r2SCAN+rVV10 predicts that MoTe4Br [#2] (at p = 1 GPa) has a computed energy band gap of 0.89 eV.
PBE+D3(BJ) gives ScAsSe2Te [#160] a computed direct band gap of 0.343 eV.
GGA-PBEsol predicts that YInAlN3 [#156] has an atomic volume of 11.7 Å^3/atom.
revPBE gives MoVS2Se2 [#187] a N(E) within ~0.2 eV of E_F of 0.124 states/eV per atom, a spin polarisation of the electronic states near the Fermi level of -18.65 % and a maximum site-projected spin moment of 1.071 μ_B.
GGA-PBE predicts that an atomically thin sheet of NbWS2Se2 (remark: doubtful) has a WF of 5.77 eV.
GGA-PBEsol predicts that Ti3CN2 [#12] (C2/m-ordered) has a ΔH_f of -1.65 eV/atom.
GGA-PBEsol gives RuCoPd2Si8 [#99] (biaxially strained by -3% in the (001) plane) a relative change in the (001) interplanar spacing of 4.558 %.
r2SCAN meta-GGA gives In4YSc3N8 [#156] a computed direct band gap of 1.327 eV.
GGA-PBEsol gives an atomically thin sheet of MoTe2 (uniaxially strained in-plane by +1.6%, normal to a shortest lattice vector, remaining dimensions unchanged) a lowest Γ-point phonon frequency excluding acoustic modes (imaginary reported as negative) of 117.3 cm-1.
B3LYP predicts that Bi2O2BrI [P4mm] has a computed direct band gap of 3.271 eV.
GGA-PBE gives Mg10LiPb [#189] an atomic volume of 23.2 Å^3/atom.
HSE06@PBE gives YF3 [#62] (biaxially strained by +1.5% in the (001) plane) a computed direct band gap of 9.998 eV.
GGA-PBEsol gives Cu2SnGeO6 [#146] a N(E) within ~0.2 eV of E_F of 0.574 states/eV per atom, a spin polarisation of the electronic states near the Fermi level of -99.80 % and a maximum site-projected spin moment of 0.645 μ_B.
GGA-PBE gives ilmenite AgSbO3 [R-3] a density of 6.380 g/cc, a mean nearest-neighbor separation of 2.100 Å, an a of 5.423 Å, a c of 17.02 Å and a mean distance between the silver site and the 3 closest atoms of 2.405 Å. In the lab, AgSbO3 (R-3) shows a = 5.327 Å (powder, X-ray diffraction).
GGA-PBE predicts that Co3S4 [#227] (biaxially strained by +1.5% in the (001) plane) has a N(E) within ~0.4 eV of E_F of 0.622 states/eV per atom.
r2SCAN meta-GGA predicts that PbSnSSe [#123] has a ΔH_f of -0.53 eV/atom.
GGA-PBEsol gives NbP [Fm-3m] (remark: doubtful) an average band velocity magnitude at E_F of 6.139 10⁵ m/s.
r2SCAN meta-GGA predicts that InAlO3 [#12] has a ΔH_f of -2.48 eV/atom.
GGA-PBEsol predicts that ilmenite NaBiO3 [#148] has a CBM effective mass of 0.35 m0.
PBE+D3(BJ) gives WMoO2S2 [#187] a N(E) within ~0.2 eV of E_F of 0.113 states/eV per atom, a shear modulus (VRH average) of 47.39 GPa, an isotropic Young's modulus in the Voigt–Reuss–Hill (VRH) scheme of 118.5 GPa, an elastic stiffness constant C11 of 342.1 GPa, an elastic stiffness constant C12 of 83.32 GPa and an elastic stiffness constant C13 of 13.41 GPa.
r2SCAN meta-GGA gives tetragonal BaTiO3 [P4mm] (+1% biaxial strain in the (100) plane, other dimensions held) a lowest Γ-point phonon frequency excluding acoustic modes (imaginary reported as negative) of -181.6 cm-1, an average ε_∞ of 5.376 and a directionally averaged long-wavelength refractive index of 2.318. Experimentally, unstrained BaTiO3 (P4mm) has an electronic permittivity of 5.4 and a refractive index of 2.4 (average index).
GGA-PBEsol gives CdFeOS [#160] (keeping the MnFeOS lattice) (remark: doubtful) a mean nearest-neighbor separation of 2.150 Å and a mean distance between the cadmium site and the 3 closest atoms of 2.240 Å.
GGA-PBEsol gives Zr2CO [#123] an atomic volume of 12.2 Å^3/atom.
DFT-LDA predicts that TaVO5 [#10] (remark: doubtful: it includes the strain energy of another functional's geometry) has a ΔH_f of -2.78 eV/atom.